formula & symmetry & system & theory & remark & heat of formation [eV per atom] & experimental value \\
\hline
Ga₃NPAs & P3m1 & - & PBEsol & - & -0.18 & - \\
Mo3NbS8 & P-6m2 & - & PET-OMAD-S (machine-learned potential) & doubtful: it includes the strain energy of another functional's geometry & -1.00 & - \\
ScTaBi₂Cl₂ & P2/m & - & r²SCAN+D3(BJ) & - & -0.70 & - \\
ReSSe & P-6m2 & - & r2SCAN & doubtful: it includes the strain energy of another functional's geometry & -0.18 & - \\
CsCl-type MgPd & Pm-3m & - & SCAN & - & -0.79 & - \\
Ca₃Cu₃SbPAs & P-6 & - & LDA & doubtful: it includes the strain energy of another functional's geometry & -0.72 & - \\
Ba₂HgCdO₄ & P4/mmm & - & optB88-vdW & doubtful: it includes the strain energy of another functional's geometry & -1.99 & - \\
TaNbO5 & Pm & - & r2SCAN & doubtful: it includes the strain energy of another functional's geometry & -3.01 & - \\
NbMoSe₄ & Cm & - & r²SCAN+rVV10+SOC & doubtful: it includes the strain energy of another functional's geometry & -0.86 & - \\
In₂B₂N₃P & Pmm2 & - & rev-vdW-DF2 & - & 0.13 & - \\
Co₂NiSi₆ & C2/m & ordered, space group C2/m & PBEsol & - & -0.57 & - \\
IrMoO₅ & Amm2 & - & PBEsol & - & -1.37 & - \\
Al₂TeSe & R3m & - & PBE+D3(BJ) & - & -0.44 & - \\
RuPd & P4/mmm & - & PBE & - & 0.28 & - \\
Ta3Nb3AsP5 & Cm & - & PBE & doubtful: it includes the strain energy of another functional's geometry & -0.94 & - \\
PtPdNi₂ & Cm & FM ordering & LDA & doubtful: it includes the strain energy of another functional's geometry & 0.00 & - \\
PbHgTe₂ & P3m1 & - & PET-MAD-S 1.6+D3(BJ) (machine-learned potential) & - & -0.21 & - \\
PtPdGeSi & Pmc2₁ & - & MACE-MPA-0 (machine-learned potential) & - & -0.52 & - \\
InGa2BN4 & P3m1 & - & r2SCAN & - & -0.26 & - \\
MgHgB4C4 & P2/m & - & PBE & - & 0.10 & - \\
Ag₂TaNbO₆ & R3 & - & PBE & doubtful: it includes the strain energy of another functional's geometry & -1.90 & - \\
potassium hydrosulfide (KHS) & P2₁/m & - & PBEsol+D3 & - & -0.96 & KHS (R-3m): formation enthalpy -264.3 kJ/mol (298.15 K) \\
CsVTeO6 & Imma & - & PBE+U & - & -1.98 & - \\
Cd4ZnO5 & R-3m & - & PBEsol & - & -1.12 & - \\
AlB2-type magnesium diboride & P6/mmm & - & PBE & - & -0.13 & formation enthalpy -0.1923 eV/atom (calorimetry) \\
ScVH2 & Pmmm & - & PET-MAD-S 1.6 (machine-learned potential) & - & -0.22 & - \\
InBN₂ & P-6m2 & - & TPSS & doubtful: it includes the strain energy of another functional's geometry & 1.26 & - \\
TiP-type hafnium phosphide & - & - & PBE & doubtful: it includes the strain energy of another functional's geometry & -1.31 & - \\
TiMoS₃Se & P3m1 & - & PBE & doubtful: it includes the strain energy of another functional's geometry & -0.93 & - \\
YNb & Pm-3m & - & PET-OMat-S (machine-learned potential) & - & 0.53 & - \\
Sn₂GeTe₃ & P-3m1 & - & MACE-MPA-0 (machine-learned potential) & - & -0.24 & - \\
RuPd₂NiGe₂ & P-4m2 & - & LAK & - & -0.27 & - \\